First-principles data

| Formula | Space group | Case | Method | Remark | Result | expt. |
|---|---|---|---|---|---|---|
| In2Pd | - | (111)-cut slab, approximately 7 Å thick, with Zn on the outermost In sites | PBEsol | - | work function 4.28 eV | - |
| double perovskite CoNbO6Sr2 | Fm-3m | neutral Sr vacancy (VSr), 40-atom simulation cell | r²SCAN | - | calculated gap between filled and empty levels 0.000 eV | - |
| B3AlNAsP2 | Pm | - | r2SCANh | - | volume 12.1 Å³ per atom | - |
| Ba3La4O9 | R3 | - | PBEsol | doubtful | hole mass (harmonic mean over directions) 2.199 m_e | - |
| InGaSe2 | P-6m2 | neutral In-on-Se antisite (site 1 of 4), 48-atom cell, from the pure elements | PET-OMat-S+D3(BJ) (machine-learned potential) | - | formation energy 2.34 eV | - |
| Pb2Sn2Se3Te | Amm2 | - | rVV10 | doubtful: the gap is so narrow that the bands may be inverted | hole mass (harmonic mean over directions) 0.124 m_e | - |
| GaIn5P4Sb2 | Cm | Mg at the In position (MgIn) (site 2 of 5), sublattice concentration 1/15 | r2SCAN+SOC | - | substitution energy -0.13 eV | - |
| CoFe7 | Pmmm | - | r²SCAN | - | lattice constant a 2.840 Å; lattice constant b 4.040 Å; lattice constant c 8.091 Å | - |
| chalcopyrite P2SiZn | - | Hg at the Zn position (HgZn), sublattice concentration 1/10 | r2SCAN+rVV10 | - | calculated widest gap near the Fermi level 1.528 eV; calculated gap between filled and empty levels 1.528 eV | P2SiZn (chalcopyrite, I-42d): band gap = 2.13 eV (300 K, pseudodirect, undoped) |
| ScZnRhO4 | Imma | Pb substituting for Rh, 1 in 4 | r2SCAN+rVV10 | doubtful: the moment doesn't fit the electron count, so bands are partly filled on this k-mesh | net spin moment of the cell 0.866 μB; largest spin moment on one atom 0.146 μB | - |
| Cd4MgS2Se3 | Cm | - | HSE06 | - | calculated widest gap near the Fermi level 1.794 eV; calculated gap between filled and empty levels 1.794 eV | - |
| NiPdSi4Ta2 | Pm | - | PBEsol | - | density of states within about 0.4 eV of the Fermi level 0.399 states/eV per atom | - |
| Hf4In2N7Sc | C2/m | Ge at the In position (GeIn), sublattice concentration 1/4 | vdW-DF2 | doubtful: it includes the strain energy of another functional's geometry | substitution energy -0.50 eV | - |
| MgMoO4 | Cmcm | neutral O interstitial, 36-atom cell | PBEsol | - | calculated widest gap near the Fermi level 3.164 eV; calculated gap between filled and empty levels 3.164 eV | MgMoO4 (C2/m): optical gap = 4.97 eV (the energy at which the edge's Urbach tails converge, from 100 to 500 K, by optical absorption, on a single crystal) |
| (11-20) Pt2RhRu3 surface | P3m1 | thickness t = 6.8 Å | HSE06 | - | calculated band gap 0.00 eV | - |
| CaCs2F6Mn | Fm-3m | O at the F position (OF), sublattice concentration 1/18 | r2SCAN+rVV10 | - | substitution energy 2.35 eV | - |
| (11-20) Ge3SeSn2Te4 surface | R3m | thickness t = 4.3 Å | SCAN+rVV10 | - | electron affinity 3.96 eV | - |
| Mo5Ta3 | I4mm | - | r²SCAN | - | density of states within about 0.4 eV of the Fermi level 0.506 states/eV per atom | - |
| C7Hf2Nb2Ta3 | I4mm | - | AM05 | doubtful: it includes the strain energy of another functional's geometry | formation energy -0.74 eV per atom | - |
| (100) CaFHO surface | Pmn2_1 | thickness t = 10.6 Å | HSE06 | - | calculated band gap 5.79 eV | - |
| AsNb3P5Ta3 | Cm | neutral P vacancy (VP) (next to 2 Nb and 4 Ta), 36-atom supercell, referenced to the pure elements | r²SCAN | doubtful | formation energy 4.38 eV | - |
| As2CrHf | P-3m1 | vanadium at the Hf position, sublattice concentration 1/8 | PET-OMat-S (machine-learned potential) | - | substitution energy 1.46 eV | - |
| Cs2F6RbSc | - | (110)-cut slab, thickness t ≈ 13 Å (ordered-cell indices), Cl substitution at the outermost F sites | LDA | - | electron affinity 2.71 eV | - |
| Cr2Se3 | P-31c | - | PBEsol | - | lattice constant a 6.235 Å; lattice constant c 11.46 Å | - |